Simulation summary

crystal; space group; experimental value; functional; remark; result
FePb₂TaO₆; #12; FePb2TaO6 (alloy, R3m): ordered moment 3.08 μB (for Fe, 10 K, neutron powder diffraction); PBEsol+U; -; largest local magnetic moment (spin contribution) 4.306 Bohr magnetons
Ga3LuO6; R3; -; SevenNet-l3i5 (machine-learned potential); without LO-TO splitting; highest phonon wavenumber at q = 0 (without LO–TO splitting) 626 cm^-1